1. ZrNbNi2 (Pm), -3.6% uniaxial strain along [010], other dimensions held: DFT (r2SCAN) electronic density of states near the Fermi level (within about 0.2 eV) 0.999 states/eV per atom, Fermi velocity averaged over the Fermi surface 2.168 10⁵ m/s, E_strain 17.22 meV/atom, uniaxial stress σ (positive in tension) -9.739 GPa
2. S2Zr, 2D form: DFT (r2SCAN) CBM depth below vacuum 5.2 eV
3. SSeW (P-3m1, trigonal), +1.5% biaxial strain parallel to (0001): GFN1-xTB (tight binding) calculated band-gap energy 1.4 eV [experimental value: SSeW (P3m1): optical gap 1.9 eV (film, 1 layer, 0 K, photoluminescence)]
4. HfGeSi4O12 (C2): DFT (PBEsol) (remark: doubtful) mh* (harmonic average over directions) 2.564 m_e
5. ordered In1.5Ga0.5O3 (R3, rhombohedral), (11-20)-plane biaxial strain: +2.4%, cell clamped out of plane: DFT (PBEsol) (remark: doubtful) mh* (harmonic average over directions) 1.548 m_e, E_strain 15.27 meV/atom
6. MoSSe (P-3m1): DFT (PBEsol) calculated lowest direct band-gap energy E_dir 1.585 eV
7. ordered Mg0.5Zn0.5SiN2 (P21, monoclinic), uniaxial ε_[100] = +1.6%, ε⊥ = 0: PBE+D3 calculated band-gap energy 3.6 eV
8. AlAsIn2P2 (P3m1, trigonal): DFT (r2SCAN) polycrystalline shear modulus in the Voigt-Reuss-Hill approximation 36.57 GPa, Young's modulus (Voigt–Reuss–Hill average) 93.53 GPa, C11 124.6 GPa, C12 46.28 GPa, C13 38.12 GPa
9. Ba2O9PbSn3 (P4/mmm, tetragonal): SevenNet-0 (machine-learned potential) bulk modulus K 140 GPa
10. HfTi3O8 (P-42m): GW (G0W0 from PBE) calculated band-gap energy 4.0 eV
11. ordered Hf0.25Zr0.25Ti0.5S2 (Pmm2, orthorhombic): DFT (r2SCAN) (remark: doubtful: it includes the strain energy of another functional's geometry) ΔEf -1.5 eV per atom
12. InGaZnO4 (R3m), +1.5% biaxial strain in the (0001) plane: HSE06@PBE calculated band-gap energy 2.8 eV [experimental value: unstrained InGaZnO4 (R-3m): band gap 3.5 eV (single crystal)]
13. HfSi2O6 (C222), on the lattice of TiSi2O6: DFT (PBE) (remark: doubtful) mh* (harmonic average over directions) 1.707 m_e
14. GaGeS4Sb (I-4m2, tetragonal): DFT-LDA average volume per atom 20 Å³/atom
15. Al2ZrO5 (Cmcm): DFT (PBEsol) average volume per atom 11 Å³/atom
16. Ba2ZrSnO6 (P4/mmm), P4/mmm order with 67% unlike pairs: DFT (PBE) average volume per atom 15 Å³/atom
17. face-centered cubic Pt, +0.8% biaxial strain parallel to (001): DFT (PBE) average volume per atom 16 Å³/atom [experimental value: unstrained Pt (Fm-3m): volume 15.09 Å³/atom (diffraction)]
18. hcp Ni: DFT (r2SCAN) (remark: without LO-TO splitting) highest Γ-point phonon frequency 292 1/cm
19. Fe6Ge3LuSi3 (P-6m2, hexagonal): MS2 (remark: doubtful: it includes the strain energy of another functional's geometry) ΔEf -0.4 eV per atom
20. MoNb2Ru9 (P4/mmm, tetragonal), external pressure of 2 GPa: DFT (PBE) average volume per atom 14 Å³/atom
21. CaCo4O8 (R-3m), +2% uniaxial strain along [0001]: PET-OMat-S (machine-learned potential) average volume per atom 12 Å³/atom
22. LiV4Fe3O12 (R-3): DFT (r2SCAN) magnetic moment per atom 0.8 μB/atom
23. ordered In2Te2.5S0.5 (Cm, monoclinic): SevenNet-l3i5+D3(BJ) (machine-learned potential) average volume per atom 34 Å³/atom
24. rock-salt NZr: DFT (PBEsol) (remark: without LO-TO splitting) highest Γ-point phonon frequency 501 1/cm